pyrochlore Sc₂Si₂O₇ in Fd3̄m, 8 GPa by HSE06 → theoretical smallest valence-to-conduction band gap at the same k-point 5.891 eV
Mo₂TaN₃ in R32 by LDA (VWN) → N(E) within ~0.2 eV of EF 0.513 states/eV per atom
ZrSc₂Al₂ in I4/mmm by HSE06 → N(E) within ~0.2 eV of EF 0.743 states/eV per atom
tetragonal TiSrO₃ in I4/mcm by optB88-vdW → theoretical energy gap 1.94 eV [measured: band gap = 3.25 eV (perovskite, single crystal, 8 K, time-gated photoluminescence)]
SnAu in P2/m by PBEsol → ⟨dNN⟩ (Au site, 12-fold coordination) 3.154 Å
theta-Al₂O₃ in C2/m, ε = -1.5% along [010], all other strain components zero by M05-2X → theoretical energy gap 10.38 eV [measured: unstrained Al2O3 (θ, C2/m): band gap = 7.4 eV]
PtZrS₃Te in P3m1, -1% (0001) biaxial strain by HSEsol+SOC → theoretical smallest valence-to-conduction band gap at the same k-point 1.076 eV
Cd2HgS2Te in P3m1 by TASK (remark: doubtful: the gap is so narrow that the bands may be inverted) → directionally averaged hole effective mass (harmonic mean) 0.215 m₀
SrCs₂F₄ in I4/mmm, -0.5% (001) biaxial strain by PBEsol+D3(BJ) → theoretical smallest valence-to-conduction band gap at the same k-point 6.005 eV
PtRhRu₄ in P6̄m2 by r2SCAN → N(E) within ~0.2 eV of EF 1.048 states/eV per atom, orientationally averaged unscreened plasma frequency 7.138 eV, in-plane Drude plasma frequency 7.609 eV, ħω_p,c 6.085 eV, direction-averaged resistivity scaling figure of merit (ρ0λ) 5.311 10⁻¹⁶ Ω m², basal-plane resistivity scaling figure of merit (ρ0λ) 4.854 10⁻¹⁶ Ω m²
ZnNi₂Au in I4̄m2 by PET-OMat-S (machine-learned potential) → softest optical mode frequency at q = 0 (negative if unstable) 118.3 cm-1
CuCa₂B in R3m by PBEsol → K0 32 GPa
Ga₆Se₅S in P3m1, uniaxially strained by +2.4% along [11̄00] by rVV10 (remark: without LO-TO splitting) → highest phonon wavenumber at q = 0 (without LO–TO splitting) 298 cm-1
LiS₈ in C2 by AM05 → V/N 21.8 Å³ per atom
SrSn4 in I4/mmm by r2SCAN+rVV10 → N(E) within ~0.2 eV of EF 0.418 states/eV per atom
AlPS₂TeSe in P1, 1/1 SL by PBEsol → electron effective mass m* 0.67 m₀